Na2TiSi4O11 (I4/m): theory against experiment

### Volume
| source | value | notes |
|---|---|---|
| r²SCAN | 12.52 Å³/atom | calculated |
| expt. | 12.70 Å³/atom | diffraction |

### Density
| source | value | notes |
|---|---|---|
| r²SCAN | 2.82 g/cm³ | calculated |
| expt. | 2.75 g/cm³ | narsarsukite |